Ni2SbAsO8 (space group Imm2); DFT (PBEsol); V/N: 9.8 A^3/atom
NbScN2 (space group P-3m1); r2SCAN meta-GGA; E_f: -1.72 eV per atom
SnSmO (space group P4/nmm), on the lattice of LuSnO; PBEsol+SOC; N(E) within ~0.2 eV of EF: 2.388 states/eV per atom; largest on-site spin moment: 5.086 μ_B; largest absolute orbital contribution to an atom's magnetic moment: 2.013 μ_B
sodium selenate (space group Cmcm), on the lattice of Na2SO4; DFT (PBEsol); lowest optical-branch frequency at the BZ center (negative for an imaginary mode): -81.44 cm⁻¹; orientationally averaged electronic relative permittivity εr,∞: 2.655; isotropically averaged refractive index n(λ → ∞): 1.629 [experiment: unstrained Na2SeO4 (Fddd): refractive index 1.52 (powder, at 589 nm, middle principal value, grain immersion)]
Pd5Si2 (space group C2/c); MACE-MPA-0 (machine-learned potential); lowest optical-branch frequency at the BZ center (negative for an imaginary mode): 50.57 cm⁻¹
MnHg4Se4Te (space group I-4); BEEF-vdW; net magnetic moment μ: 0.50 μB per atom
Al2GaP3 (space group P3m1), +1.6% uniaxial strain along [0001], other dimensions held; MACE-MPA-0 (machine-learned potential); strain energy: 2.749 meV/atom; σ (uniaxial, tension positive): 2.627 GPa
Ca3SiO (space group Imma), -1% uniaxial strain along [010]; HSE06 hybrid DFT; V/N: 20.8 A^3/atom [experiment: unstrained Ca3SiO (Pnma): volume 20.98 Å³/atom (diffraction)]